Compound; Symmetry; Case; Theory; Remark; Result; measured
ordered Cd₀.₂Hg₀.₄Zn₀.₄Te; R3m; cell parameters taken from MgHg₂Zn₂Te₅; DFT-r2SCAN; without LO-TO splitting; top optical phonon 188 cm⁻¹; -
Lu₂Zr₂Ag; I4/mmm; -; DFT-r2SCAN; -; "density 8.960 g/cm³; mean distance to the nearest neighbour 3.118 Å; lattice constant a 3.320 Å; lattice constant c 21.54 Å; mean distance from the Lu site to its 12 nearest neighbours 3.230 Å"; -
A15 V₃Pt; Pm3̄n; biaxially strained by +2.4% in the (001) plane; DFT-PBEsol; -; volume 13.9 Å³ per atom; unstrained V3Pt (Pm-3n): volume = 13.89 Å³/atom (diffraction)
La2PtPdP2; P-6m2; -; BLYP; -; density of states within about 0.2 eV of the Fermi level 0.271 states/eV per atom; -
Si₂CGe; Pmm2; under uniaxial strain of -2.25% in the [010] direction; GFN1-xTB (tight binding); -; volume 16.8 Å³ per atom; -
SrMg₄AsP₇; P1; -; DFT-r2SCAN; doubtful; "mean electronic relative permittivity 10.09; long-wavelength refractive index (mean over directions) 3.176"; -
FeGe2; I4/mcm; at 3 GPa; AM05; -; "density of states within about 0.2 eV of the Fermi level 0.498 states/eV per atom; spin polarisation near the Fermi level -24.22 %; largest spin moment on one atom 1.253 μB"; FeGe2 (tetragonal Al2Cu type, I4/mcm) at ambient pressure: ordered moment = 1.2 μB (for Fe)
ordered InP₀.₈Sb₀.₂; Imm2; biaxially strained by -2.4% in the (100) plane; DFT-r2SCAN; -; "lattice constant a 4.341 Å; lattice constant b 20.84 Å; lattice constant c 5.878 Å; density 5.120 g/cm³; mean distance to the nearest neighbour 2.548 Å; shortest distance from In to its first shell of neighbours 2.522 Å"; -
FrRb₂Ag₃As₂; R3̄m; cell parameters taken from FrRb₂Ag₃P₂; DFT-r2SCAN; -; static permittivity 10.4; -
Rb3YCl6; R-3; on the lattice of Rb3LaCl6; SevenNet-0 (machine-learned potential); -; lowest optical phonon at the zone centre (negative if imaginary) 34.43 cm⁻¹; -
Ge₂N₂O; Cmc2₁; -; revPBE0; -; calculated smallest direct gap 5.370 eV; -
SrHgF₄; P4/mmm; -; DFT-HSE06; -; calculated band gap 4.28 eV; -
Ni₂Ga₂Pb; P3̄m1; -; DFT-HSE06; -; volume 16.1 Å³ per atom; -
BaCo2Sb2; Fmmm; -; SCAN+rVV10; -; "density of states within about 0.4 eV of the Fermi level 0.652 states/eV per atom; spin polarisation near the Fermi level -10.41 %; largest spin moment on one atom 1.017 μB"; -
ordered Hg₀.₄Zn₀.₆S₀.₂Se₀.₈; R3m; biaxially strained by +2.4% in the (112̄0) plane; DFT-PBEsol; -; lowest optical phonon at the zone centre (negative if imaginary) 21.33 cm⁻¹; -
YPd5Sb; P4/mmm; -; DFT-HSE06; -; calculated band gap 0.00 eV; -
GaSnO₂; R3̄m; -; DFT-PBEsol; -; volume 13.3 Å³ per atom; -
B11 TiAg; P4/nmm; -; HISS; -; calculated band gap 0.00 eV; -
Al2AsSb; P3m1; at 2 GPa; SCAN; -; calculated smallest direct gap 0.762 eV; -
ordered In₀.₂Ga₀.₄Al₀.₄As; I4̄m2; -; DFT-HSE06; -; calculated smallest direct gap 1.435 eV; -
Li₂HgSiSe₄; I4̄; -; DFT (LDA); -; mean electron mass 0.24 electron masses; -
NbRu3; R-3m; -; DFT-HSE06; -; density of states within about 0.4 eV of the Fermi level 0.874 states/eV per atom; -
HfRhPdCu; Pmmm; -; DFT-HSE06; -; density of states within about 0.2 eV of the Fermi level 0.144 states/eV per atom; -
Li2InBiCl6; R-3; -; DFT-r2SCAN; -; hole mass (harmonic mean over directions) 0.755 m_e; -
Sr₂BiInS₅; Cmc2₁; -; DFT-r2SCAN; -; mean electron mass 0.31 electron masses; -
BaSrPtGe; R3m; -; WC; -; energy of formation -0.70 eV per atom; -
3R-MoS₂; -; (0001)-plane biaxial strain: -2.4%, cell clamped out of plane; CHGNet 0.3.0+D3(BJ) (machine-learned potential); -; "energy relative to the unstrained cell 17.41 meV/atom; mean in-plane stress, positive in tension -6.907 GPa"; -
Co₂GaGe; Fm3̄m; (001)-plane biaxial strain: +4.5%, cell clamped out of plane; DFT-PBEsol; without LO-TO splitting; top optical phonon 192 cm⁻¹; -
Sn4SeS5; Pm; -; DFT-HSE06; -; density of states within about 0.4 eV of the Fermi level 0.309 states/eV per atom; -
ZnHg₂SSe₂; Cmc2₁; -; DFT (LDA); doubtful: it includes the strain energy of another functional's geometry; energy of formation -0.37 eV per atom; -
ordered InSi₀.₅Ge₀.₅S₃; Cm; -; MACE-MPA-0+D3(BJ) (machine-learned potential); -; volume 22.5 Å³ per atom; -
TeSe₂; P4₁2₁2; -; DFT-r2SCAN; doubtful; "mean electronic relative permittivity 15.43; long-wavelength refractive index (mean over directions) 3.928"; -